We ran TASK on tin on the silicon site in orthorhombic MgSiN2 (Pna21) (1 in every 8 substituted) and found that its calculated widest gap near the Fermi level is 4.930 eV and its calculated gap between filled and empty levels is 4.930 eV. When undoped MgSiN2 (wurtzite-type superstructure, orthorhombic, Pna21) is measured, the band gap is 5.6 eV (powder, X-ray absorption and emission spectroscopy).